Calculated properties

formula  space group  system  functional  remark  result  observed
Hf1 Pt9 Ti2  P-3m1  -  PBEsol+DMFT  -  long-time d-shell moment in the paramagnet (maximum over sites) 0.127 Bohr magnetons; max. instantaneous d moment 1.553 Bohr magnetons; mass enhancement m*/m 1.101  -
Ge2 Mg3 Pt1 Zn3  P-62m  -  r2SCAN-L  -  cell volume per atom 17.3 Å3/atom  -
Co1 Ga1 Ni1 Zr1  Imm2  -  DFT-r2SCAN  doubtful  cell volume per atom 14.1 Å3/atom  -
B-V2O5  C2/c  under biaxial strain of +3% in the (010) plane  DFT-HSE06  -  calculated lowest direct band-gap energy E_dir 2.814 eV  unstrained V2O5 (Pmmn): smallest direct gap 2.3 eV (powder, diffuse reflectance)
Cd3 Hg1 Te6 Zn2  Cm  under biaxial strain of +1% in the (100) plane  PET-MAD-S 1.6 (machine-learned potential)  without LO-TO splitting  maximum zone-center phonon frequency (no LO-TO splitting) 174 1/cm  -
K3 P1  P6_3/mmc  under biaxial strain of +2.4% in the (0001) plane  DFT-PBEsol  -  lowest zone-centre optic mode frequency (negative when imaginary) 55.91 1/cm  -
CdInPS  R3m  -2.4% uniaxial strain along [0001]  DFT-HSE06  -  calculated lowest direct band-gap energy E_dir 1.666 eV  -
As1 In3 S3  Cm  -  MACE-MPA-0+D3(BJ) (machine-learned potential)  -  bulk modulus 33 GPa  -
Ca1 Na2 S1 Sn1 Te3  Cm  under biaxial strain of +2% in the (100) plane  DFT-r2SCAN  doubtful: two programs disagree under PBEsol  length of lattice vector a 9.119 Å; strain component in the direction normal to (100) -2.023 %  -
Ag1 F6 K1 Pb1  P312  -  DFT-HSE06  -  bulk modulus 20 GPa  -
Al1 Ge1 P1  P3m1  -  DFT-HSE06  -  calculated lowest direct band-gap energy E_dir 1.804 eV  -
Al1 Au1 Se2  I-42d  -  DFT-r2SCAN  without LO-TO splitting  maximum zone-center phonon frequency (no LO-TO splitting) 350 1/cm  -
Pb3 S4 Te1 Zn2  R3m  -  DFT-r2SCAN  -  enthalpy of formation -0.56 eV per atom  -
B2 Co1 Ir2 Sc1  Cccm  biaxially strained by +2% in the (010) plane, cell otherwise fixed  BLYP  -  density of states within about 0.4 eV of the Fermi energy 0.492 states/eV per atom  -
As4 Mg3 Na2 Rb2 Zn1  Fmm2  -  DFT-r2SCAN  doubtful  hole eff. mass (directional harmonic avg.) 0.583 m_0  -
Pb1 S4 Si1  I-4  same cell size and shape as GeSiS4  DFT-HSE06  -  calculated lowest direct band-gap energy E_dir 2.020 eV  -